Calculated properties

1. SrMg2Bi2 (P-3m1): HSE12s calculated band gap Eg 1.13 eV
2. Zn4Se2STe (Pm): RS-DDH calculated band gap Eg 2.42 eV
3. MnSeF (#156), sheared by +0.75% between the [11-20] and [1-100] axes: r2SCAN+rVV10 calculated band gap Eg 0.00 eV
4. GaCu2Zn4 (#139), lattice parameters set to Au4Cu2Ga values: HSEsol calculated band gap Eg 0.00 eV
5. NbHfY2Si2 (#115): r2SCAN+D3(BJ)-ATM calculated band gap Eg 0.00 eV
6. Cd3MgS4 (#156): DD-r2SCANH calculated band gap Eg 3.20 eV
7. SiH3I (#36), pressure: 4 GPa: LDA (remark: doubtful: it relaxed to a cell whose proportions differ from the given one's by over 8%) calculated band gap Eg 2.17 eV
8. Al2RuTi (#216), under biaxial strain of +1.2% in the (001) plane: HSE06 calculated band gap Eg 0.87 eV
9. InAuYLi (#216), lattice parameters set to LiYAuAl values: LDA calculated band gap Eg 0.35 eV
10. TaZrC2 (P-6): r2SCAN calculated band gap Eg 0.00 eV
11. Bi2Sr3Se4Te2 (#166): LDA calculated band gap Eg 0.67 eV
12. chalcopyrite CuAlS2 (I-42d), -1.5% biaxial strain in the (110) plane: r2SCAN calculated band gap Eg 2.16 eV [observed: unstrained CuAlS2 (I-42d): band gap 3.5 eV (optical absorption and thermoreflectance)]